Computed values

RhRuZr4 [P4/mmm, #123] was studied in r2SCAN meta-GGA, where its cell length a equals 3.296 Å and its lattice parameter c equals 10.57 Å. Within DFT (PBEsol), a (001) film of Ta2Rh2In (about 8 Å thick (on the ordered crystal's own axes)) is found to have a cell length a of 3.144 Å, a nearest-neighbor distance averaged over all atoms of 2.658 Å and a thickness between the outermost atoms of 6.444 Å. Within DFT (PBEsol), CdSn4Te5 [I4/m] is found to have a cell length a of 9.837 Å, a lattice parameter c of 6.238 Å, a volumetric mass density of 6.741 g/cm3, a nearest-neighbor distance averaged over all atoms of 3.067 Å and a shortest nearest-neighbor distance of 3.035 Å. As measured, In2S3 (R-3c) has a = 6.561, c = 17.57 Å (diffraction). In2S3 [R-3c] was studied in r2SCAN meta-GGA, where its cell length a equals 6.602 Å and its lattice parameter c equals 17.73 Å. Within r2SCAN meta-GGA, Ga2O3 [R3m, #160] is found to have a cell length a of 3.153 Å and a lattice parameter c of 17.91 Å. Within r2SCAN meta-GGA, Sn substituting for Al in CoAlF6 [R-3] (1 in 4) is found to have a cell length a of 4.957 Å, a lattice parameter c of 13.16 Å, a mean distance between the dopant and its 6 nearest neighbours of 1.960 Å and a relative variation of the volume per atom of 3.419 %. Within r2SCAN meta-GGA, Al substituting for In (site 3 of 5) in In5Ga3P4As4 [P3m1] (1 in 15) is found to have a cell length a of 4.104 Å, a lattice parameter c of 27.08 Å and a mean distance between the dopant and its 4 nearest neighbours of 2.413 Å. Sb_{Te} (next to 4 Hg) in ordered Cd0.25Hg0.75S0.25Te0.75 [Amm2, #38] (dopant: Sb, 8.33%) was studied in r2SCAN meta-GGA, where its cell length a equals 4.503 Å, its unit-cell parameter b equals 9.084 Å, its lattice parameter c equals 12.83 Å, its mean distance between the dopant and its 4 nearest neighbours equals 2.713 Å and its relative variation of the volume per atom equals -0.260 %. Within r2SCAN meta-GGA, P_{S} in MnAg2GeS4 [I-4, #82] (substituted fraction x = 1/16) is found to have a cell length a of 5.722 Å, a lattice parameter c of 10.74 Å, a mean distance between the dopant and its 4 nearest neighbours of 2.369 Å and a relative variation of the volume per atom of -0.353 %. Al_{Zn} (4-fold site) in GaZn3Pt4Sr2 [C222, #21] (substituted fraction x = 1/9) was studied in r2SCAN meta-GGA, where its cell length a equals 6.071 Å, its unit-cell parameter b equals 6.082 Å, its lattice parameter c equals 10.54 Å, its mean distance between the dopant and its 4 nearest neighbours equals 2.488 Å and its relative variation of the volume per atom equals 0.072 %. MgZrTiO5 [Cm] was studied in HSE06 hybrid DFT, where its cell length a equals 10.08 Å, its unit-cell parameter b equals 3.823 Å and its lattice parameter c equals 10.23 Å. Within r2SCAN meta-GGA, Sc substituting for Ti in ZrTi4 [C2/m] (1 in 24) is found to have a cell length a of 9.430 Å, a unit-cell parameter b of 4.190 Å, a lattice parameter c of 6.676 Å, a mean distance between the dopant and its 12 nearest neighbours of 3.038 Å and a relative variation of the volume per atom of 1.150 %. Within r2SCAN meta-GGA, Sb substituting for Au in A15 V3Au [Pm-3n] (12.5% Sb) is found to have a cell length a of 4.848 Å, a mean distance between the dopant and its 12 nearest neighbours of 2.714 Å and a relative variation of the volume per atom of 0.519 %. In the lab, FeNi3 (Pm-3m) shows a = 3.545 Å (AuCu3 I type (L1_2)). L12 FeNi3 [Pm-3m, #221] was studied in r2SCAN meta-GGA, where its cell length a equals 3.514 Å. Ge substituting for Bi (9-fold site) in Sr2Bi3 [C2/m] (1 in 15) was studied in r2SCAN meta-GGA, where its cell length a equals 9.103 Å, its unit-cell parameter b equals 9.645 Å, its lattice parameter c equals 4.623 Å, its mean distance between the dopant and its 9 nearest neighbours equals 3.301 Å and its relative variation of the volume per atom equals -1.674 %. S_{As} (site 1 of 2) in In4NAs3 [Amm2, #38] (substituted fraction x = 1/12) was studied in r2SCAN meta-GGA, where its cell length a equals 4.114 Å, its unit-cell parameter b equals 8.240 Å, its lattice parameter c equals 11.69 Å, its mean distance between the dopant and its 4 nearest neighbours equals 2.660 Å and its relative variation of the volume per atom equals -0.225 %.